Sc3Ga2N5 in I4/mmm by DFT-PBEsol => lattice constant a 3.132 Å, lattice constant c 21.46 Å, density 5.432 g/cm³, mean distance to the nearest neighbour 2.091 Å, mean distance from Ga to its 6 nearest neighbours 2.161 Å
orthorhombic GeSiO$_4$ in C222$_1$ by DFT-PBEsol => lattice constant a 7.074 Å, lattice constant b 7.079 Å, lattice constant c 7.014 Å
InGaAlAs3 in Imm2 by DFT-PBEsol => lattice constant a 4.100 Å, lattice constant b 4.107 Å, lattice constant c 17.46 Å, density 4.927 g/cm³, mean distance to the nearest neighbour 2.491 Å, mean distance from As to its 4 nearest neighbours 2.517 Å
rhombohedral ZrSiC$_2$ in R3m, C-site As (next to 1 Si), under +3.6% of biaxial strain in the (0001) plane (on the ordered crystal's own axes), 1 in 14 by DFT-PBEsol => lattice constant a 3.402 Å, lattice constant c 16.98 Å, mean distance from the doped site to its nearest neighbour 2.357 Å, change in volume per atom 2.773 %
NiZr, (010) film, about 10 Å thick by DFT-PBE => lattice constant a 3.298 Å, lattice constant b 4.075 Å, mean distance to the nearest neighbour 2.639 Å, height between the outermost atoms 7.619 Å
TiVGe4 in F222 by DFT-r2SCAN => lattice constant a 4.925 Å, lattice constant b 8.507 Å, lattice constant c 8.659 Å, density 7.128 g/cm³, mean distance to the nearest neighbour 2.588 Å, shortest distance between two atoms 2.586 Å
rhombohedral Al$_3$LuO$_6$ in R3 by DFT-r2SCAN => lattice constant a 4.994 Å, lattice constant c 13.21 Å
tetragonal SnHfGe$_2$O$_8$ in I$\bar{4}$ by DFT-PBE => lattice constant a 4.866 Å, lattice constant c 10.79 Å
rhombohedral AlGaAs$_2$ in R3m by DFT-PBE => lattice constant a 4.068 Å, lattice constant c 39.82 Å
Bi$_2$Te$_2$Se, sheet, under -1% of biaxial strain in its plane by DFT-PBEsol => lattice constant a 4.220 Å, height between the outermost atoms 7.290 Å
Li2TaNbO6 in R3 by DFT-PBE => lattice constant a 5.250 Å, lattice constant c 14.45 Å
chalcopyrite SnBeAs$_2$, Sn-site Al, 1 in 8 by DFT-r2SCAN => lattice constant a 5.576 Å, lattice constant c 11.27 Å, mean distance from the doped site to its 4 nearest neighbours 2.472 Å, change in volume per atom -1.549 %
hexagonal CuTa in P$\bar{6}$m2 by DFT-PBE => lattice constant a 2.801 Å, lattice constant c 4.619 Å, density 12.93 g/cm³, mean distance to the nearest neighbour 2.801 Å, shortest distance between two atoms 2.801 Å
trigonal Ge$_{11}$AsSi$_4$ in P3m1, far pair by DFT-PBEsol => lattice constant a 7.998 Å, lattice constant c 12.84 Å, shortest distance between the two As atoms 5.595 Å
trigonal PbSi$_3$C$_4$ in P3m1, Si-site Fe (site 3 of 3), 1 in 12 by DFT-PBEsol => lattice constant a 3.227 Å, lattice constant c 10.76 Å, mean distance from the doped site to its 4 nearest neighbours 1.905 Å, change in volume per atom 0.184 %
cubic Laves phase Ir$_2$Th, Th-site La, 1 in 8 by DFT-r2SCAN => lattice constant a 7.678 Å, mean distance from the doped site to its 16 nearest neighbours 3.224 Å, change in volume per atom 0.160 %
CsCl-type RuSc by DFT-PBEsol => lattice constant a 3.167 Å, density 7.633 g/cm³, mean distance to the nearest neighbour 2.743 Å, shortest distance between two atoms 2.743 Å; vs experimental value: a = 3.203 Å (experimental lattice constant quoted from earlier work), density 7.4 g/cm³ (B2)
triclinic ZnCsBP$_2$O$_8$ in P$\bar{1}$ by DFT (LDA) => lattice constant a 7.434 Å, lattice constant b 7.670 Å, lattice constant c 7.869 Å; vs experimental value: a = 7.506, b = 7.914, c = 8.038 Å (on the paper's own axes)
tetragonal TiHfC$_2$ in P4/mmm, Ti-site Mn, 25% Mn by DFT-PBEsol => lattice constant a 3.152 Å, lattice constant c 4.431 Å, mean distance from the doped site to its 6 nearest neighbours 2.205 Å, change in volume per atom -1.393 %
L11 CuPt in R$\bar{3}$m by DFT-PBEsol => lattice constant a 2.704 Å, lattice constant c 12.76 Å; vs experimental value: a = 2.7, c = 12.9 Å (L1_1 (rhombohedral, ordered))
trigonal Ga$_3$As$_2$Sb in P3m1, Sb-site Ge (site 2 of 2), 1 in 6 by DFT-r2SCAN => lattice constant a 4.087 Å, lattice constant c 20.22 Å, mean distance from the doped site to its 4 nearest neighbours 2.413 Å, change in volume per atom -1.597 %
CoSi$_2$, (111) film, about 12 Å thick by DFT-PBE => lattice constant a 3.799 Å, mean distance to the nearest neighbour 2.307 Å, height between the outermost atoms 10.58 Å
monoclinic ZnCuS$_4$ in P2$_1$/c by DFT-PBE => lattice constant a 5.895 Å, lattice constant b 5.909 Å, lattice constant c 5.933 Å, density 4.132 g/cm³, mean distance to the nearest neighbour 2.199 Å, β of the conventional cell 90.09 °
Ge2TeSe in R3m, Bi substituting for Te (site 2 of 2), 1 in 8 by DFT-PBEsol => lattice constant a 4.024 Å, lattice constant c 40.74 Å, mean distance from the doped site to its 6 nearest neighbours 2.919 Å, change in volume per atom -0.553 %
orthorhombic Ca$_2$BaF$_6$ in Immm by DFT-PBE => lattice constant a 4.106 Å, lattice constant b 5.827 Å, lattice constant c 12.09 Å, density 3.805 g/cm³, mean distance to the nearest neighbour 2.430 Å, shortest distance between two atoms 2.398 Å
BN in F-43m by DFT-PBE => lattice constant a 3.623 Å, density 3.467 g/cm³, mean distance to the nearest neighbour 1.569 Å, shortest distance between two atoms 1.569 Å; vs experimental value: a = 3.615 Å (zincblende, 298 K), density 3.487 g/cm³ (c-BN, 298 K)
cubic perovskite BaLiF$_3$ by DFT-PBEsol => lattice constant a 3.955 Å; vs experimental value: a = 4 Å (perovskite)
alpha-Fe by DFT-PBEsol => lattice constant a 2.800 Å, density 8.453 g/cm³, mean distance to the nearest neighbour 2.424 Å, shortest distance between two atoms 2.424 Å; vs experimental value: a = 2.86 Å (α, bcc, 293 K), density 7800 kg/m³, or 7.8 g/cm³ (purified)
orthorhombic Al$_2$Ba$_3$Si$_2$ in Immm by DFT-PBEsol => lattice constant a 4.269 Å, lattice constant b 5.019 Å, lattice constant c 19.89 Å, density 4.068 g/cm³, mean distance to the nearest neighbour 2.938 Å, shortest distance between two atoms 2.529 Å; vs experimental value: a = 4.204, b = 5.081, c = 19.57 Å (diffraction, on the paper's own axes)
Ge5Si3C4 in Pm, Ga substituting for Ge (site 2 of 5), 10% Ga by DFT-PBE => lattice constant a 6.144 Å, lattice constant b 3.414 Å, lattice constant c 8.602 Å, mean distance from the doped site to its 2 nearest neighbours 2.081 Å, change in volume per atom -0.257 %
monoclinic Mo$_3$TaS$_6$Se$_2$ in Pm, S-site As (site 1 of 6), 8.33% As by PBE+D3(BJ) => lattice constant a 5.549 Å, lattice constant b 3.220 Å, lattice constant c 12.28 Å, mean distance from the doped site to its 3 nearest neighbours 2.589 Å, change in volume per atom 0.216 %
tetragonal Ga$_3$CuLa in I4mm by DFT-r2SCAN => lattice constant a 4.279 Å, lattice constant c 10.41 Å; vs experimental value: a = 4.284, c = 10.448 Å (293 K, diffraction)